Calculated properties

| Crystal | Space group | System | Functional | Remark | Result | experimental value |
|---|---|---|---|---|---|---|
| PbO | - | ultrathin sheet, +1.2% uniaxial strain in its plane, at right angles to a shortest lattice vector | DFT (r2SCAN) | - | CBM depth below vacuum 1.8 eV | - |
| monoclinic HfTi$_3$Si$_4$ | Pm | +2% biaxial strain in the (001) plane | DFT (PBEsol) | - | atomic volume 15 Å3/atom | - |
| Ge4SSeTe2 | - | sheet | HSE06@PBE | - | CBM depth below vacuum 3.5 eV | - |
| monoclinic SnGe$_3$S$_4$ | C2/m | on the lattice of SnGe3Se4 | hybrid DFT (HSE06) | - | computed lowest direct band-gap energy E$_{dir}$ 0.396 eV | Ge0.75Sn0.25S (Pnma): smallest direct gap 1.43 eV (nanostructure, diffuse reflectance) |
| rock-salt ScP | Fm$\bar{3}$m | - | DFT (PBE) | - | Poisson's ratio (Voigt–Reuss–Hill average) 0.233; longitudinal wave velocity of the polycrystalline aggregate 7.365 km/s; transverse sound velocity v$_t$ of the polycrystalline aggregate 4.346 km/s; Debye temperature from elastic constants 539.5 K | - |
| cubic ScIn$_3$N$_4$ | Pm$\bar{3}$m | -1.5% biaxial strain in the (001) plane | MACE-MPA-0+D3(BJ) (machine-learned potential) | - | ΔE vs. the undeformed cell 6.122 meV per atom; average in-plane stress (σ$_{xx}$ + σ$_{yy}$)/2 (tensile > 0) -5.466 GPa | - |
| BaSrHf2O6 | Fm-3m | - | MACE-MPA-0 (machine-learned potential) | - | atomic volume 15 Å3/atom | - |
| cubic perovskite RbNbO$_3$ | - | - | r²SCAN+rVV10 | - | shear modulus (VRH average) 130.4 GPa; Young's modulus E in the Hill approximation 320.1 GPa; elastic modulus C$_{11}$ 410.3 GPa; elastic modulus C$_{12}$ 88.67 GPa; elastic modulus C$_{44}$ 113.3 GPa | - |
| trigonal Cd$_4$Mg$_2$S$_3$Se$_3$ | P3m1 | - | PBEsol0 | - | computed lowest direct band-gap energy E$_{dir}$ 2.644 eV | - |
| SnAl2HfO6 | P4/mmm | at 4 GPa | HSE06@PBE | - | computed band-gap energy 2.7 eV | - |
| Sr3Ru2SnO9 | P4/mmm | +1% biaxial strain in the (110) plane | MACE-MPA-0 (machine-learned potential) | - | ΔE vs. the undeformed cell 2.069 meV per atom; average in-plane stress (σ$_{xx}$ + σ$_{yy}$)/2 (tensile > 0) 2.509 GPa | - |
| cubic Sr$_2$HfPbO$_6$ | Fm$\bar{3}$m | - | DFT (PBEsol) | - | electron effective mass m* 0.32 m₀ | - |
| tetragonal PbSrZrSnO$_6$ | P4/mmm | - | HSE06@PBE | doubtful: the step to a band edge, which was taken from another method's bands, may not hold here | computed band-gap energy 3.6 eV | - |
| monoclinic W$_2$Sn$_2$S$_3$Se$_5$ | Pm | - | PBE+D3(BJ) | - | atomic volume 22 Å3/atom | - |
| orthorhombic Nb$_2$Ti$_2$CN$_3$ | Cmmm | -1.5% uniaxial strain along [001] | DFT (PBEsol) | - | atomic volume 10 Å3/atom | - |
| trigonal Ga$_2$PAs | P3m1 | +2.4% biaxial strain in the (0001) plane | DFT (PBEsol) | - | atomic volume 22 Å3/atom | - |